CdPbSTe (R3m); DFT-LDA; volume per atom 25.7 Å³/atom
CdGeAs₂ (cadmium germanium diarsenide) (Aem2); PET-OMAD-S (machine-learned potential); bulk modulus B_0 57 GPa; vs expt.: CdGeAs2 (I-42d): bulk modulus 69.9 GPa (from the measured elastic constants of Hailing et al. 1982)
NiGeAs (F4̄3m); r2SCAN meta-GGA; formation energy from the elements -0.07 eV per atom
YAgOS (I-4m2), at 4 GPa; PET-MAD-S 1.6 (machine-learned potential) (remark: without LO-TO splitting); highest phonon wavenumber at q = 0 (without LO–TO splitting) 423 cm⁻¹
wurtzite magnesium monoxide, +3% biaxial strain in the (11-20) plane; DFT (PBEsol); frequency of the lowest Γ-point optical mode (negative values denote imaginary frequencies) 172.3 cm⁻¹
CdAl₂SnO₆ (P6̄m2); r2SCAN meta-GGA; formation energy from the elements -1.78 eV per atom
VOCl (Pmmn); DFT-LDA; net magnetization 0.67 μB/atom
InGaSSe, 2D sheet, +0.75% biaxial strain in its plane; HSE06@PBE; VBM depth below vacuum 6.39 eV
MgGeN₂ (magnesium germanium nitride) (R3̄m), +1.6% uniaxial strain along [0001], other dimensions held; DFT (PBE); mean distance to the closest neighbouring atom 2.107 Å; minimum first-shell distance around N 2.066 Å; longest N–neighbour distance in the first coordination sphere 2.232 Å
LiNiP2O7 (C2), +1.6% biaxial strain in the (100) plane, other dimensions held; HSEsol; maximum local spin moment 0.993 μ_B
Mn₃TeO₆ (trimanganese tellurate) (R3̄), +1% uniaxial strain along [11-20]; DFT (PBEsol); volume per atom 12.1 Å³/atom; vs expt.: unstrained Mn3TeO6 (R-3): volume 12.11 Å³/atom (293 K, diffraction)
cubic K3Sb (Fm-3m), at 3 GPa; DFT (PBE) (remark: doubtful); directionally averaged hole effective mass (harmonic mean) 0.903 m0
spinel trihafnium tetranitride; DFT-LDA; theoretical density 11.01 g cm⁻³; d_avg (Hf site to first-shell neighbours) 2.139 Å; vs expt.: Hf3N4 (cubic (c-Hf3N4), I-43d): density 13.06 g/cm³
Al₃GaO₆ (R3), at 12 GPa; DFT (PBEsol); length of lattice vector a 4.763 Å; c-axis lattice parameter 12.90 Å; theoretical density 4.849 g cm⁻³; mean distance to the closest neighbouring atom 1.844 Å; minimum first-shell distance around O 1.838 Å; longest O–neighbour distance in the first coordination sphere 2.065 Å
Al₂AsSb (Cm); PET-OMat-S (machine-learned potential); formation energy from the elements 0.01 eV per atom
HfZrTi₂Si₄ (Pm); SevenNet-l3i5 (machine-learned potential); formation energy from the elements -0.81 eV per atom